Calculated properties

Task: estimate the DFT-PBE result for ZnSiN2 (R3m) (+0.8% biaxial strain in the (0001) plane) (remark: without LO-TO splitting).
Answer: highest-frequency Γ mode without LO–TO splitting 978 cm⁻¹

Q: What does PET-OMat-S+D3(BJ) (machine-learned potential) give for Al4P2AsSb (Pm) (remark: without LO-TO splitting)?
A: The highest-frequency Γ mode without LO–TO splitting is 423 cm⁻¹.

Task: estimate the GFN1-xTB (tight binding) result for Ga2InN3 (C222) (remark: without LO-TO splitting).
Answer: highest-frequency Γ mode without LO–TO splitting 484 cm⁻¹

Task: estimate the SevenNet-l3i5 (machine-learned potential) result for Al5As2Sb3 (I-4m2) (remark: without LO-TO splitting).
Answer: highest-frequency Γ mode without LO–TO splitting 331 cm⁻¹

Task: estimate the PBE+D3(BJ)-ATM result for ZrSnO3 (R3m) (remark: without LO-TO splitting).
Answer: highest-frequency Γ mode without LO–TO splitting 572 cm⁻¹

Task: estimate the PET-OMat-S (machine-learned potential) result for FeCoNi (I4mm) (remark: without LO-TO splitting).
Answer: highest-frequency Γ mode without LO–TO splitting 262 cm⁻¹

Q: What does WC give for Pb4SSe2Te (Pmm2) (remark: without LO-TO splitting)?
A: The highest-frequency Γ mode without LO–TO splitting is 174 cm⁻¹.

Task: estimate the GFN1-xTB (tight binding) result for carborundum (P3m1) (remark: without LO-TO splitting).
Answer: highest-frequency Γ mode without LO–TO splitting 830 cm⁻¹
When SiC (3-layer polytype, F-43m) is measured, the highest zone-centre phonon is 795 cm⁻¹ (Raman).